Calculated properties

When ordered GaP0.6As0.4 [R3m] is calculated with PET-MAD-S 1.6 (machine-learned potential), the V/N is 21.2 Å^3/atom.
When SiSn [P-6m2] (-2% biaxial strain in the (0001) plane) is calculated with GFN1-xTB (tight binding), the V/N is 26.6 Å^3/atom.
We ran SCAN+rVV10 on ZrPdGe [P-6m2] and found that its V/N is 16.9 Å^3/atom.
When CrTiSi3C5 [P3m1] (-0.5% biaxial strain in the (0001) plane) is calculated with r²SCAN+rVV10, the V/N is 11.0 Å^3/atom.
We ran HSE06 on Cd5SSeTe3 [R3m] (+0.8% uniaxial strain along [0001]) and found that its V/N is 32.1 Å^3/atom.
When ordered Hf0.75Zr0.25N [P4/mmm] is calculated with r2SCAN, the V/N is 11.7 Å^3/atom.
When ZrTaSi [Imma] is calculated with PET-OMAD-S (machine-learned potential), the V/N is 17.6 Å^3/atom.
When ScTaO4 [C2/c] (-3.6% biaxial strain in the (001) plane) is calculated with PBEsol, the V/N is 10.5 Å^3/atom.
When ordered Hf0.5Zr0.5S2 [P2/m] is calculated with SevenNet-0+D3(BJ) (machine-learned potential), the V/N is 21.6 Å^3/atom.
When MgCd2PClI2 [Pm] is calculated with r²SCAN+SOC, the V/N is 33.6 Å^3/atom.
When Ga3TeSe2 [Cm] (+0.5% biaxial strain in the (001) plane) is calculated with PET-OMAD-S+D3(BJ) (machine-learned potential), the V/N is 24.8 Å^3/atom.
We ran CHGNet 0.3.0 (machine-learned potential) on La3MoO6 [R-3] (remark: not the ground state; doubtful: it relaxed to a cell whose proportions differ from the given one's by over 8%) and found that its V/N is 16.2 Å^3/atom.
When ordered MgAl1.5In0.5O4 [Cm] is calculated with optPBE-vdW, the V/N is 9.6 Å^3/atom.
We ran PBEsol on 6H-zinc(II) sulfide and found that its V/N is 19.2 Å^3/atom. In the lab, ZnS (10-layer polytype, P63mc) shows a volume of 19.76 Å³/atom (diffraction).
We ran mBEEF on B2Al4AsSb5 [P3m1] and found that its V/N is 24.5 Å^3/atom.
We ran optB88-vdW on Rb2TiBr4Cl2 [I4/mmm] and found that its V/N is 30.3 Å^3/atom.